In the lab, Rh2CuO4 (tetragonally distorted spinel, I41/amd) shows an ordered moment of 0.56 μB (powder, for Cu, 4 K, neutron scattering). GGA-PBE gives Rh₂CuO₄ in Fd3̄m, cubic a largest on-site spin moment of 0.165 Bohr magnetons.
r²SCANh predicts that VLi₂O₃ in Cc, monoclinic (AFM, alternating (100) planes) has a largest on-site spin moment of 0.788 Bohr magnetons.
LAK gives LiNbO3-type FeInO₃ ((112̄0) plane strained biaxially by +2%) (remark: not the ground state) a largest on-site spin moment of 4.165 Bohr magnetons.
GGA-PBE predicts that NiHfO3 in R-3 (spins alternating (10-10) planes) has a largest on-site spin moment of 1.568 Bohr magnetons and a relative energy E_rel (FM-initialized state taken as zero) of -0.54 meV per Ni atom.
r²SCAN predicts that Cd2CoGeO5 in P21 has a largest on-site spin moment of 2.690 Bohr magnetons.
GGA-PBE predicts that MnSe in Pmc21 (-3% uniaxial strain along [100], other dimensions held) has a largest on-site spin moment of 4.370 Bohr magnetons.
PBE+U predicts that Cr₂CaAs₂O₁₀ in Fddd, orthorhombic has a largest on-site spin moment of 2.550 Bohr magnetons.
HSEsol gives Cu₂Cs₂Cl₃I₃ in Cm, monoclinic a largest on-site spin moment of 0.561 Bohr magnetons.
GGA-PBE gives Cr5Pd15C in P4/mmm a largest on-site spin moment of 3.410 Bohr magnetons.
PBE0 gives ScAu2FeO4 in C2/m (+1% biaxial strain in the (001) plane, other dimensions held) a largest on-site spin moment of 4.209 Bohr magnetons.
Experimentally, unstrained CuMnO2 (triclinic, magnetically ordered, P-1) has an ordered moment of 3.05 μB (powder, for Mn, earlier neutron diffraction). GGA-PBEsol gives CuMnO2 in P-1 (+3% biaxial strain in the (001) plane) a largest on-site spin moment of 3.526 Bohr magnetons, a strain energy of 10.13 meV/atom and a mean in-plane stress (negative in compression) of 4.949 GPa.
RPBE predicts that Mn₂Na₂AsSb in P4mm, tetragonal has a largest on-site spin moment of 3.437 Bohr magnetons.